SrMg6Ga2 [P4/mmm, no. 123], Cd dopant on a Mg site (site 1 of 3), 1 in 24
functional: r2SCAN
density of states within about 0.4 eV of the Fermi level: 0.364 states/eV per atom

TaTi3C4 [Cmmm, no. 65]
functional: r2SCAN+SOC
density of states within about 0.4 eV of the Fermi level: 0.221 states/eV per atom

VMoO5 [P4/n], Br substituting for O (2-fold site), 1 in 20
functional: LDA
density of states within about 0.4 eV of the Fermi level: 0.366 states/eV per atom
spin polarisation near the Fermi level: 7.41 %
net spin moment of the cell: 0.980 μB
largest spin moment on one atom: 0.869 μB

Y3AgIn5 [P31m, no. 157]
functional: PBEsol
density of states within about 0.4 eV of the Fermi level: 0.448 states/eV per atom

inverse trirutile WV2O6
functional: PBEsol
density of states within about 0.4 eV of the Fermi level: 0.568 states/eV per atom
spin polarisation near the Fermi level: 44.09 %
largest spin moment on one atom: 1.254 μB
experimental value: ordered moment = 0.9 μB (for V, neutron powder diffraction)

Ta3MoIr8Co4 [Cm]
functional: r2SCAN+rVV10
density of states within about 0.4 eV of the Fermi level: 0.579 states/eV per atom

Zr6FeSb2 [P-62m, no. 189]
functional: r2SCAN
density of states within about 0.4 eV of the Fermi level: 0.904 states/eV per atom

Pd2Sn4Sb [R-3m, no. 166], Ag dopant on a Pd site, 1 in 8
functional: PBEsol
density of states within about 0.4 eV of the Fermi level: 0.470 states/eV per atom

Ag6Cu5Al [Amm2, no. 38], neutral vacancy on the Ag sublattice (next to 8 Ag, 2 Al and 2 Cu), 36-atom cell
functional: r2SCAN
density of states within about 0.4 eV of the Fermi level: 0.301 states/eV per atom

YRhGa [Pnma, no. 62]
functional: LDA
density of states within about 0.4 eV of the Fermi level: 0.602 states/eV per atom

NaIrPb2O6 [R3, no. 146]
functional: HSE06
density of states within about 0.4 eV of the Fermi level: 0.317 states/eV per atom

SrMg2Au4Al [R-3m, no. 166], neutral vacancy on the Mg sublattice, 32-atom cell
functional: HSE06
density of states within about 0.4 eV of the Fermi level: 0.308 states/eV per atom

Ta2AgCuAl2 [Pm], Sc substituting for Ta (next to 2 Ag, 7 Al, 3 Cu and 4 Ta), 1 in 12
functional: HSE06
density of states within about 0.4 eV of the Fermi level: 0.474 states/eV per atom

HfCo4Zn8 [C2/m, no. 12]
functional: HSE06
density of states within about 0.4 eV of the Fermi level: 0.276 states/eV per atom
spin polarisation near the Fermi level: 18.41 %
largest spin moment on one atom: 1.823 μB

TaCo2Al5 [P2/m, no. 10]
functional: OFR2
density of states within about 0.4 eV of the Fermi level: 0.588 states/eV per atom

Sr2AuZn3 [Fmmm], neutral Sr vacancy (next to 4 Au and 8 Zn), 36-atom cell
functional: r2SCAN+SOC
density of states within about 0.4 eV of the Fermi level: 0.585 states/eV per atom

W3P [I-42m, no. 121], Se dopant on a P site, 12.5% Se
functional: r2SCAN
density of states within about 0.4 eV of the Fermi level: 0.587 states/eV per atom

Ba2Zn4InGe3 [P-4m2, no. 115], neutral vacancy on the Ge sublattice (4-fold site), 30-atom cell
functional: r2SCAN+SOC
density of states within about 0.4 eV of the Fermi level: 0.295 states/eV per atom

NbRh [Pmma, no. 51], Ni dopant on a Rh site (site 2 of 2), 1 in 12
functional: r2SCAN
remark: doubtful: the average over energy may be far from the value at the Fermi level itself, and can even change the other way
density of states within about 0.4 eV of the Fermi level: 0.845 states/eV per atom

Zr4N3 [P-1, no. 2], Mo dopant on a Zr site (5-fold site), 1 in 16
functional: HSE06
density of states within about 0.4 eV of the Fermi level: 0.346 states/eV per atom

Cu2HgGeSe2Te2 [Fmm2, no. 42], neutral Se-on-Ge antisite defect, 32-atom cell
functional: LDA
density of states within about 0.4 eV of the Fermi level: 0.237 states/eV per atom

TaRu3 [P6_3/mmc, no. 194], neutral vacancy on the Ta sublattice, 24-atom cell
functional: PBEsol
density of states within about 0.4 eV of the Fermi level: 1.132 states/eV per atom

SrLaCu2As2 [P-3m1, no. 164], neutral Xe at an interstitial site, 24-atom cell
functional: r2SCAN+SOC
density of states within about 0.4 eV of the Fermi level: 0.344 states/eV per atom

Pd5InGe [P4/mmm, no. 123], Li dopant on a Pd site (12-fold site), 1 in 20
functional: LDA
density of states within about 0.4 eV of the Fermi level: 0.310 states/eV per atom